We ran DFT-LDA on CaHg in R-3m and found that its theoretical bandgap energy is 0.00 eV. In the lab, CaHg (B2 (CsCl type), Pm-3m) shows a band gap of 0 eV (a metal, no gap).
We ran GW (G₀W₀@LDA) on zinc-blende GaAs and found that its theoretical bandgap energy is 0.99 eV. Experimentally, GaAs (F-43m) has a band gap of 1.42 eV (300 K, bulk).
We ran rSCAN on CuAu-type InGaP2 ((001) biaxial strain, ε = +1%) and found that its theoretical bandgap energy is 1.29 eV. When unstrained Ga0.5In0.5P (alloy, F-43m) is measured, the band gap is 1.92 eV (298 K, totally disordered alloy, near 1:1 Ga:In).
We ran HSE on Ba3SrS4 in Pm-3m and found that its theoretical bandgap energy is 3.16 eV.
We ran GGA-PBE on GaBAs2 in P-4m2 (ε_biax = +2.4% in the (001) plane, all other strains zero) and found that its theoretical bandgap energy is 0.47 eV.
We ran revPBE on VWC in Pmn21 and found that its theoretical bandgap energy is 0.00 eV.
We ran r²SCAN on calcite-type ScBO3 in R-3c (at 4.5 GPa) and found that its theoretical bandgap energy is 4.92 eV.
When defect chalcopyrite CdGa2Se4 in I-4 is calculated with PBEsol+D3(BJ), the theoretical bandgap energy is 1.38 eV. In experiments on it, the band gap is 2.43 eV.